At the GGA-PBEsol level, CuAl3 in R-3m shows an electronic density of states near the Fermi level (within about 0.2 eV) of 0.412 states/eV per atom. According to PET-OMat-S (machine-learned potential), Hf2ZrTaO8 in Amm2 (-1.5% uniaxial strain along [010]) has a mean atomic volume of 11.1 Å³/atom. At the PW91 level, Ru6Ge2Si in P-6, #174 (+1% biaxial strain in the (0001) plane) shows a mean atomic volume of 14.5 Å³/atom. According to vdW-DF-C09, cotunnite-type PbBr2 in Pnma, #62 has a calculated lowest direct band-gap energy E_dir of 3.177 eV. In the lab, it shows a band gap of 4.1 eV (8 K, two-photon excitation spectroscopy). At the DFT-LDA level, K2TaNbO6 in R3m, #160 (remark: doubtful) shows an average nearest-neighbor distance ⟨d_NN⟩ of 2.071 Å, a d_min(K–first shell) of 2.730 Å and a maximum distance from K to its first-shell neighbors of 2.856 Å. According to WC, InAl2BSb4 in P3m1, #156 has an electronic density of states near the Fermi level (within about 0.2 eV) of 0.103 states/eV per atom. According to GGA-PBE, WO3 in Cmcm, #63 (-3% uniaxial strain along [100], other dimensions held) (remark: doubtful) has an average nearest-neighbor distance ⟨d_NN⟩ of 1.810 Å and a d_min(O–first shell) of 1.780 Å. According to GGA-PBEsol, β-Ge3N4 (-2.25% uniaxial strain along [1-100], other dimensions held) has an average nearest-neighbor distance ⟨d_NN⟩ of 1.822 Å, a d_min(N–first shell) of 1.817 Å and a maximum distance from N to its first-shell neighbors of 1.837 Å. At the vdW-DF-cx level, MoRhIr2 in P3m1, #156 shows a calculated band gap of 0.00 eV. According to PET-OMat-S (machine-learned potential), Pt6ZnSn in P4/mmm, #123 (-1.2% uniaxial strain along [001]) has an E_strained − E_unstrained of 0.679 meV per atom and a tension-positive uniaxial stress of -1.113 GPa. According to PET-OMat-S (machine-learned potential), GdPd2P2 in I4/mmm (on the lattice of CaPd2P2) (remark: without LO-TO splitting) has a highest Γ-point phonon frequency of 422 cm⁻¹. At the r2SCAN+D3(BJ) level, AsNbS4 in Cm, #8 (on the lattice of SbNbS4) shows an average nearest-neighbor distance ⟨d_NN⟩ of 2.379 Å and an avg. NN distance at the As site (6 neighbors) of 2.656 Å. At the GW (G0W0@PBEsol) level, MgCdZn2O4 in Pm, #6 (+4.5% shear strain between [100] and [010]) shows a calculated band gap of 1.71 eV. At the r2SCAN+D3(BJ) level, a two-dimensional crystal of In6Se5S (+1% uniaxial strain along a shortest lattice vector) (remark: doubtful) shows a directionally averaged hole effective mass (harmonic mean) of 4.678 m₀. According to GGA-PBE, cubic GeTe in Fm-3m has a mean atomic volume of 27.2 Å³/atom. Experiment gives it a volume of 27.27 Å³/atom (diffraction). According to r2SCAN meta-GGA, GdPtHgMg in F-43m, #216 (remark: doubtful: it includes the strain energy of another functional's geometry) has a formation energy per atom of -0.71 eV atom⁻¹. At the r2SCAN meta-GGA level, a sheet of MoReS3Se (+1.5% uniaxial strain along a shortest lattice vector) shows an electronic density of states near the Fermi level (within about 0.2 eV) of 0.496 states/eV per atom. According to PET-OMAD-S (machine-learned potential), ZrTi5N6 in C2/m, #12 (+1.5% uniaxial strain along [100]) has a mean atomic volume of 9.8 Å³/atom. According to RPBE, fluorite-type PtSn2 has a mean atomic volume of 23.9 Å³/atom. Experimentally, it has a volume of 22.25 Å³/atom (diffraction). At the PET-OMat-S (machine-learned potential) level, KLaTi2O6 in P4/mmm, #123 (+1.5% uniaxial strain along [100]) shows an E_strained − E_unstrained of 1.951 meV per atom and a tension-positive uniaxial stress of 3.376 GPa. According to r2SCAN meta-GGA, Ru2CoRh in Pmm2, #25 (remark: not the ground state) has an electronic density of states near the Fermi level (within about 0.2 eV) of 1.068 states/eV per atom, a mean Fermi velocity ⟨v_F⟩ of 3.595 10⁵ m/s, a DOS spin polarization near E_F of 13.79 % and a highest spin moment of any atom of 1.753 Bohr magnetons. According to PBE+D3(BJ), WPtS4 in P-6m2, #187 has an electronic density of states near the Fermi level (within about 0.2 eV) of 0.521 states/eV per atom. At the rev-vdW-DF2 level, PbZnSSe in P-6m2, #187 (on the lattice of SnZnSSe) shows a calculated band gap of 0.81 eV. At the r2SCAN meta-GGA level, Al3In in Pm-3m, #221 shows a calculated band gap of 0.00 eV. According to GGA-PBE, Rb2MoO4 in Fd-3m, #227 has a calculated band gap of 4.28 eV. At the GGA-PBEsol level, hcp Ni in P63/mmc (spins alternating (11-20) planes) shows a highest spin moment of any atom of 0.056 Bohr magnetons and a ΔE relative to the ferromagnetic (FM) start of 53.95 meV per Ni atom. When Ni (Fm-3m) is measured, the ordered moment is 0.62 μB (for Ni, neutron scattering). At the GGA-PBE level, WMoN2 in P-3m1 (-2% biaxial strain in the (0001) plane) (remark: doubtful) shows an E_strained − E_unstrained of 18.29 meV per atom. According to GGA-PBEsol, In6As3SbP2 in P31m, #157 (-1% uniaxial strain along [0001]) has a mean lateral strain ε_lat of 0.226 %. At the PW91 level, ZrSiO4 in Cmmm, #65 (at 6 GPa) shows a directionally averaged hole effective mass (harmonic mean) of 1.716 m₀. At the GW (G0W0@PBE) level, Ga3AlN4 in P3m1, #156 (+3% biaxial strain in the (0001) plane, other dimensions held) shows a calculated lowest direct band-gap energy E_dir of 3.057 eV. Experiment gives Ga3AlN4 (alloy, P63mc) a band gap of 3.95 eV (film, 106 nm, 300 K, spectroscopic ellipsometry). According to GGA-PBE, Sn2SeTe in R-3m has a unit cell dimension a of 4.409 Å, a length of lattice vector c of 43.08 Å, a density of 6.098 g/cm^3, an average nearest-neighbor distance ⟨d_NN⟩ of 3.098 Å, a d_min(Sn–first shell) of 3.047 Å and a maximum distance from Sn to its first-shell neighbors of 3.183 Å. According to GGA-PBEsol, Sr2TiZrO6 in P4/mmm, #123 (remark: doubtful) has a directionally averaged hole effective mass (harmonic mean) of 1.259 m₀.